First-principles data

Within DFT (r2SCAN), ZrNb$_3$C$_4$ [Pmmm] is found to have a volume per atom of 11.7 Å3/atom.
Within optB86b-vdW, bcc Ag (remark: doubtful) is found to have a density of states within about 0.2 eV of the Fermi energy of 0.283 states/eV per atom.
When unstrained InP (zinc blende (B3), F-43m) is measured, the highest zone-centre phonon is 306.9 cm⁻¹ (confocal micro-Raman). InP (-1% uniaxial strain parallel to [111]) was studied in GFN1-xTB (tight binding) (remark: without LO-TO splitting), where its top zone-centre optical mode equals 337 1/cm.
When ZrN (Fm-3m) at ambient pressure is measured, the volume is 11.99 Å³/atom (diffraction). Within RPBE, rock-salt ZrN [Fm-3m] (at 5 GPa) is found to have a volume per atom of 12.1 Å3/atom.
NiCuAl$_2$ [P4/mmm] was studied in DFT-PBEsol (remark: without LO-TO splitting), where its top zone-centre optical mode equals 357 1/cm.
rutile MgF$_2$ [P4$_2$/mnm] (-2% uniaxial strain parallel to [001]) was studied in PBE+D3(BJ), where its harmonic mean of the directional hole effective masses equals 2.981 m_e, its strain energy equals 2.587 meV/atom and its uniaxial stress (+ tensile, − compressive) equals -3.439 GPa.
B32 LiAl (at a pressure of 10 GPa) was studied in RPBE, where its density of states within about 0.2 eV of the Fermi energy equals 0.155 states/eV per atom and its average Fermi velocity equals 5.261 10⁵ m/s.
Within CHGNet 0.3.0 (machine-learned potential), α-Pt$_2$Si (+1.5% uniaxial strain parallel to [100]) (remark: doubtful) is found to have a strain energy of 1.008 meV/atom and a uniaxial stress (+ tensile, − compressive) of 1.414 GPa.
Within HSE06@PBE, MgZnSe$_2$ [P3m1] ((0001) in-plane biaxial strain of -1%) is found to have a theoretical minimum direct energy gap of 2.690 eV.
Within DFT (LDA), geikielite (MgTiO$_3$) [R$\bar{3}$] (remark: doubtful) is found to have a harmonic mean of the directional hole effective masses of 2.224 m_e.
ScBi [Fm$\bar{3}$m] (lattice parameters set to ScSb values) was studied in WC, where its theoretical energy band gap equals 0.00 eV.
In experiments on CaS (Fm-3m), the highest zone-centre phonon is 229 cm⁻¹ (single crystal, infrared reflection). Within DFT-PBE, rock-salt CaS (remark: without LO-TO splitting) is found to have a top zone-centre optical mode of 217 1/cm.
Within AM05, AgCuAl$_3$ [P3m1] is found to have a theoretical energy band gap of 0.00 eV.
TaW$_3$ [Pm$\bar{3}$m] was studied in EAM (force field), where its lowest ω$_{opt}$(Γ) (< 0 if imaginary) equals 116.3 1/cm.
Within DFT (r2SCAN), LiMgPdSn [F$\bar{4}$3m] (remark: doubtful: it includes the strain energy of another functional's geometry) is found to have an enthalpy of formation of -0.60 eV atom⁻¹.
Pb$_2$ZnSe$_2$Te [I4/mmm] was studied in DFT (LDA), where its density of states within about 0.2 eV of the Fermi energy equals 0.119 states/eV per atom, its shear modulus (VRH average) equals 22.74 GPa, its VRH Young's modulus equals 60.28 GPa, its elastic stiffness coefficient c$_{11}$ equals 94.55 GPa, its elastic stiffness coefficient c$_{12}$ equals 50.40 GPa and its elastic stiffness coefficient c$_{13}$ equals 23.92 GPa.